Formula & Symmetry & Case & Method & Remark & Result & measured \\
\hline
Bi$_{2}$Se$_{3}$ & P2$_{1}$/m, no. 11 & -1.5% (100) biaxial strain & r2SCANh+SOC & - & calculated band gap E$_{g}$ 1.00 eV & unstrained Bi2Se3 (phase not stated): band gap = 0.3 eV (approximate value) \\
SiC & P3m1, no. 156 & (11$\bar{2}$0) in-plane biaxial strain of +3%, no out-of-plane cell relaxation & GFN1-xTB (tight binding) & without LO-TO splitting & highest Γ-point phonon frequency 695 cm-1 & unstrained SiC (3-layer polytype, F-43m): highest zone-centre phonon = 795 cm⁻¹ (Raman) \\
ZrGeO$_{4}$ & C222$_{1}$, no. 20 & - & vdW-DF-cx & - & average electron effective mass 0.55 m₀ & - \\
K$_{2}$CsH$_{2}$F & Immm, no. 71 & - & r2SCAN meta-GGA & - & direction-averaged optical dielectric constant 2.426; mean long-wavelength refractive index 1.558 & - \\
ScIn$_{2}$YN$_{4}$ & Pm, no. 6 & - & r2SCAN meta-GGA & - & directionally averaged hole effective mass (harmonic mean) 1.544 m₀ & - \\
TlRb$_{3}$CsBr$_{5}$ & P1, no. 1 & - & HSE06 hybrid DFT & - & transverse acoustic velocity v$_{T}$ in polycrystalline form 1.264 km/s; Debye temperature (elastic) 119.6 K & - \\
Pb2CdI6 & P-31m & - & HSE06+D3 & without LO-TO splitting & highest Γ-point phonon frequency 118 cm-1 & - \\
Zn$_{4}$Cd$_{3}$Se$_{7}$ & R3m, no. 160 & (0001) in-plane biaxial strain of +2%, no out-of-plane cell relaxation & r2SCAN meta-GGA & - & calculated band gap E$_{g}$ 1.17 eV & - \\
Cu$_{2}$TaW & P$\bar{6}$m2, no. 187 & lattice parameters set to TiTaCu$_{2}$ values & optB88-vdW & - & electronic DOS in a window of about ±0.2 eV centered on the Fermi energy 0.725 states/eV per atom; Fermi velocity averaged over the Fermi surface 4.406 10⁵ m/s & - \\
PdNiTcSe$_{6}$ & P312, no. 149 & - & r2SCAN+rVV10 & - & electronic DOS in a window of about ±0.2 eV centered on the Fermi energy 0.457 states/eV per atom; spin polarisation in the vicinity of the Fermi level -32.36 %; max. atomic spin moment m$_{s}$ 1.995 μ_B & - \\
Sc$_{2}$MgSe$_{4}$ & R$\bar{3}$m, no. 166 & - & rVV10 & - & bulk modulus 33 GPa & - \\
MoTa$_{2}$Hf & P4/mmm, no. 123 & - & r2SCAN meta-GGA & - & basal-plane ρλ 5.387 10⁻¹⁶ Ω m²; ρ × λ parallel to the c axis 10.48 10⁻¹⁶ Ω m² & - \\
Ni$_{2}$LaP$_{2}$ & I4/mmm, no. 139 & lattice parameters set to ZrNi$_{2}$P$_{2}$ values & HSE06 hybrid DFT & - & calculated band gap E$_{g}$ 0.00 eV & - \\
Sn$_{3}$Ir$_{3}$Ru$_{3}$In$_{2}$Mg & Imm2, no. 44 & - & DFT (PBEsol) & - & electronic DOS in a window of about ±0.4 eV centered on the Fermi energy 0.332 states/eV per atom; Hill shear modulus 84.60 GPa; VRH Young's modulus 221.6 GPa; maximum phonon frequency at Γ (simulation cell) 286.8 cm-1; E$_{mix}$ (ref. MgRuIrSn and InRuIrSn, both F$\bar{4}$3m) -22.10 meV/atom; Poisson's ratio (Hill) 0.309 & - \\
GaSc$_{3}$O & Pm$\bar{3}$m, no. 221 & - & PET-OMAD-S (machine-learned potential) & without LO-TO splitting & highest Γ-point phonon frequency 551 cm-1 & - \\
ReTaS$_{2}$Se$_{2}$ & P3m1, no. 156 & - & rVV10 & - & electronic DOS in a window of about ±0.2 eV centered on the Fermi energy 0.769 states/eV per atom; Hill shear modulus 20.83 GPa; VRH Young's modulus 55.13 GPa; elastic stiffness c11 131.0 GPa; elastic stiffness c12 78.97 GPa; elastic stiffness c13 8.31 GPa & - \\
VY$_{2}$AsO$_{8}$ & I$\bar{4}$m2, no. 119 & - & DFT (PBEsol) & - & volume per atom 13.2 A^3/atom & - \\
Ba$_{4}$N$_{2}$FI & R$\bar{3}$m, no. 166 & - & r2SCAN meta-GGA & doubtful & direction-averaged optical dielectric constant 5.193; mean long-wavelength refractive index 2.279 & - \\
Zn$_{2}$Ca$_{2}$Eu & Cmmm, no. 65 & - & HSE06 hybrid DFT & - & ΔE$_{f}$ -0.16 eV/atom & - \\
GaCuHf & P$\bar{6}$m2, no. 187 & lattice parameters set to HfAuGa values & r2SCAN meta-GGA & - & electronic DOS in a window of about ±0.4 eV centered on the Fermi energy 0.517 states/eV per atom; maximum phonon frequency at Γ (simulation cell) 191.2 cm-1 & - \\
AuInTe2 & P1 & +0.8% biaxial strain in the (001) plane & r2SCAN meta-GGA & - & longest In–neighbour distance in the first coordination sphere 2.957 Å; perpendicular strain ε$_{⊥}$ along the (001) normal -0.630 % & - \\
RbKCd2As2 & P-3m1 & on the lattice of RbKCd2P2 & HSE12 & - & calculated smallest valence-to-conduction band gap at the same k-point 0.992 eV & - \\
SnPtLa & P$\bar{6}$m2, no. 187 & -2.4% (11$\bar{2}$0) biaxial strain & HSEsol & - & calculated band gap E$_{g}$ 0.00 eV & - \\
L1₂-ordered AgPt$_{3}$ & - & - & rVV10 & - & Fermi velocity averaged over the Fermi surface 3.961 10⁵ m/s & - \\